First-principles data

| Compound | Space group | Theory | Remark | net magnetic moment μ [μ_B/atom] | measured |
|---|---|---|---|---|---|
| LiB2H7 | C2 | DFT (PBE) | - | 0.0 | - |
| Lu3(PO4)F6 | C222 | r2SCAN+rVV10 | - | 0.0 | - |
| Mn3Fe | P4/mmm | DFT (r2SCAN) | - | 1.2 | - |
| Ti2O3F | Amm2 | DFT (r2SCAN) | - | 0.2 | - |
| Ba3SiO3 | Cmcm | DFT (r2SCAN) | - | 0.0 | - |
| KCrSe2 | I-42d | DFT (r2SCAN) | - | 0.8 | KCrSe2 (R-3m): saturation moment per atom = 0.6825 μB (in a saturating field, 2 K, vibrating-sample magnetometry) |
| Na3LuF6 | P-31c | DFT (r2SCAN) | - | 0.0 | - |
| BaTeO3 | R3c | r2SCAN+rVV10 | - | 0.0 | - |
| KV2Se4 | P-1 | DFT (PBE) | - | 0.0 | - |
| K5BiO5 | Cm | DFT (r2SCAN) | - | 0.0 | - |
| Tm2CO | C2/c | DFT (r2SCAN) | 4f moments left out | 0.0 | - |
| RbAuI4 | P21/c | optB86b-vdW | - | 0.0 | - |
| layered LiRhO2 | - | DFT (r2SCAN) | - | 0.0 | - |
| La5Pb3Sb | P63/mcm | DFT (r2SCAN) | - | 0.0 | - |
| Nb3Ni12Rh8B6 | Fm-3m | DFT (r2SCAN) | the magnetic order is undecided | 0.1 | - |
| LaRh3Pt2 | P6/mmm | DFT (r2SCAN) | - | 0.0 | - |
| Cs3LuCl6 | Fm-3m | DFT (r2SCAN) | - | 0.0 | - |
| NbS4 | C2/c | HSEsol | - | 0.0 | - |
| KMgAl2P3 | Ama2 | DFT (r2SCAN) | - | 0.0 | - |
| HfFe4As2 | P42/mnm | DFT (r2SCAN) | - | 1.4 | - |
| Be2ZnAs2 | P-3m1 | DFT (r2SCAN) | - | 0.0 | - |
| La2I5 | P21/m | r2SCAN+rVV10 | - | 0.1 | - |
| MgBeN | R-3m | r2SCAN+rVV10 | - | 0.0 | - |
| CeAg4Bi | F-43m | DFT (r2SCAN) | - | 0.0 | - |